DFT-PBEsol predicts that hexagonal NaO (P63/mmc) (remark: without LO-TO splitting) has an ω_max(Γ) of 783 cm-1. Measurements on NaO (P-62m) find a highest zone-centre phonon of 793 cm⁻¹ (powder, Raman spectroscopy).

CHGNet 0.3.0 (machine-learned potential) predicts that NbV3Ni8 (Immm) (-0.5% biaxial strain in the (001) plane) (remark: without LO-TO splitting) has an ω_max(Γ) of 245 cm-1.

DFT-PBEsol predicts that trigonal BaAl2H2 (P-3m1) (remark: without LO-TO splitting) has an ω_max(Γ) of 1379 cm-1.

PET-OMat-S (machine-learned potential) gives monoclinic CaCo3ZnAl (P2/m) (remark: without LO-TO splitting) an ω_max(Γ) of 356 cm-1.

HSE03 predicts that EuLaZn3In (P3m1) (remark: without LO-TO splitting) has an ω_max(Γ) of 173 cm-1.

PET-OMat-S (machine-learned potential) gives rhombohedral LuTaC2 (R-3m) (remark: without LO-TO splitting) an ω_max(Γ) of 682 cm-1.

SevenNet-l3i5 (machine-learned potential) predicts that trigonal SbGa3N3As (P3m1) (remark: doubtful: it relaxed to a cell whose proportions differ from the given one's by over 8%; without LO-TO splitting) has an ω_max(Γ) of 586 cm-1.

DFT-PBEsol gives tetragonal Ti3In (I4/mmm) (remark: without LO-TO splitting) an ω_max(Γ) of 264 cm-1.

DFT-r2SCAN gives tetragonal MgAg2Cu (I4/mmm) (ε_biax = +2.4% in the (110) plane, all other strains zero) (remark: without LO-TO splitting) an ω_max(Γ) of 240 cm-1.

DFT-PBEsol predicts that cubic MgTaCu4 (F-43m) (remark: without LO-TO splitting) has an ω_max(Γ) of 351 cm-1.

DFT-HSE06 gives hexagonal Zr2CSb (P63/mmc) (remark: without LO-TO splitting) an ω_max(Γ) of 550 cm-1.

DFT-PBEsol predicts that tetragonal ordered Rh2NiAl0.5In2.5 (I4/mmm) (remark: without LO-TO splitting) has an ω_max(Γ) of 260 cm-1.

DFT-PBEsol gives cubic TlPN2 (Fd-3m) (lattice parameters set to CsPN2 values) (remark: without LO-TO splitting) an ω_max(Γ) of 1189 cm-1.

DFT-r2SCAN predicts that NaCa3Zn2 (P4mm) (on the lattice of SrCa3Zn2) (remark: without LO-TO splitting) has an ω_max(Γ) of 157 cm-1.

DFT-HSE06 predicts that monoclinic ordered In0.25Al0.75As0.5Sb0.25P0.25 (Pm) (remark: without LO-TO splitting) has an ω_max(Γ) of 385 cm-1.

PET-OMat-S+D3(BJ) (machine-learned potential) gives rhombohedral ordered In0.75Ga0.25Se0.5S0.5 (R3m) (uniaxial [11-20] strain of +1.5%) (remark: without LO-TO splitting) an ω_max(Γ) of 282 cm-1.

PET-OMat-S (machine-learned potential) predicts that rhombohedral GaAlAsBi (R3m) (remark: without LO-TO splitting) has an ω_max(Γ) of 336 cm-1.

DFT-PBEsol predicts that tetragonal Ca4Zn (I4/m) (remark: without LO-TO splitting) has an ω_max(Γ) of 175 cm-1.

DFT-PBEsol gives monoclinic K3GeSe3 (C2/m) (-1.2% equibiaxial strain in (010)) (remark: without LO-TO splitting) an ω_max(Γ) of 294 cm-1.

DFT-PBEsol predicts that orthorhombic LaGaSe2 (Pmn21) (remark: without LO-TO splitting) has an ω_max(Γ) of 226 cm-1.

r2SCAN+D3(BJ) gives trigonal ordered Hf0.5Zr0.5Se1.5Te0.5 (P3m1) (uniaxial [1-100] strain of -2.25%) (remark: without LO-TO splitting) an ω_max(Γ) of 258 cm-1.

DFT-r2SCAN predicts that trigonal CaInGeH (P3m1) (remark: without LO-TO splitting) has an ω_max(Γ) of 1178 cm-1.

rVV10 predicts that monoclinic NaTaOCl4 (C2) (-2.4% equibiaxial strain in (100)) (remark: without LO-TO splitting) has an ω_max(Γ) of 598 cm-1.

DFT-PBEsol predicts that monoclinic Sn2Se5 (C2/m) (remark: without LO-TO splitting) has an ω_max(Γ) of 219 cm-1.

DFT-r2SCAN gives α-AgGaO2 (R-3m) (uniaxial [11-20] strain of +1%) (remark: without LO-TO splitting) an ω_max(Γ) of 668 cm-1. Measurements on unstrained AgGaO2 (3-layer polytype, R-3m) find a highest zone-centre phonon of 674 cm⁻¹ (powder, Raman).

DFT-r2SCAN predicts that tetragonal ordered Sn0.3Si0.7 (I-4m2) (-1% equibiaxial strain in (001)) (remark: without LO-TO splitting) has an ω_max(Γ) of 474 cm-1.

DFT (LDA) predicts that chalcopyrite AgInSe2 (I-42d) (remark: without LO-TO splitting) has an ω_max(Γ) of 211 cm-1. Experimentally, it has a highest zone-centre phonon of 219 cm⁻¹ (single crystal, polarised far-infrared reflectivity at room temperature).

DFT-HSE06 predicts that SrGa2P2 (R-3m) (remark: without LO-TO splitting) has an ω_max(Γ) of 320 cm-1.

SG4 predicts that cubic MgTaIr2 (Fm-3m) (remark: without LO-TO splitting) has an ω_max(Γ) of 328 cm-1.

DFT-PBEsol gives ScAgMo2O8 (I-4m2) (at 7.5 GPa) (remark: without LO-TO splitting) an ω_max(Γ) of 967 cm-1.

rev-vdW-DF2 gives 1T-TaSe2 (uniaxial [1-100] strain of -2%) (remark: without LO-TO splitting) an ω_max(Γ) of 263 cm-1.

MACE-MPA-0 (machine-learned potential) gives tetragonal CoCuSn4 (P4/mmm) (remark: without LO-TO splitting) an ω_max(Γ) of 170 cm-1.